DFT results

| Formula | Symmetry | System | Method | Result | measured |
|---|---|---|---|---|---|
| ZrCl3 | P63/mcm | uniaxial strain ε = +0.75% along [1-100] | PBE+D3(BJ) | lattice parameter along the a axis 6.363 angstrom; unit cell dimension c 6.006 angstrom; volumetric mass density 3.130 g/cm^3; average nearest-neighbor distance ⟨d_NN⟩ 2.544 angstrom; shortest Zr–X distance (X in the first shell) 2.544 angstrom; longest Zr–X distance (X = first-shell neighbor) 2.545 angstrom | unstrained ZrCl3 (phase not stated): density 3 g/cm³ (291 K); unstrained ZrCl3 (β-TiCl3 type, P63/mcm): a = 6.38 Å (X-ray diffraction) |
| tetragonal SrZrO3 | I4/mcm | uniaxial strain ε = -1% along [110] | MACE-MPA-0 (machine-learned potential) | average volume per atom 14.3 Å^3/atom | unstrained SrZrO3 (Pnma): volume 13.79 Å³/atom (diffraction) |